DFT results

Compound  Space group  Case  experiment  Theory  Result
SrCuGe3  I4mm  -  -  r²SCAN  atomic volume 19.9 A^3/atom
SrRhNiBiSb  P4/nmm  -  -  DFT-LDA  computed energy gap 0.00 eV
CuO  P4_2/mmc  +3% shear strain between [001] and [100]  -  PET-OMat-S (machine-learned potential)  total energy per atom referenced to zero strain 0.328 meV/atom; shearing stress (τ) 0.352 GPa
C6NH6Br3  P21/m  -3% biaxial strain in the (001) plane  -  r²SCAN+D3(BJ)  computed energy gap 3.72 eV
Hg5CdS3Se3  P3m1  -  -  HSE  computed energy gap 0.20 eV
Ag3AuS2  R32  -  Ag3AuS2 (P4132): volume = 19.13 Å³/atom (diffraction)  SG4  atomic volume 22.8 A^3/atom
Lu3Co2Zn  P4/mmm  -  -  r²SCAN  formation energy -0.30 eV/atom
NaBaCdSb  F-43m  -  -  DD-RSH-CAM  computed energy gap 0.68 eV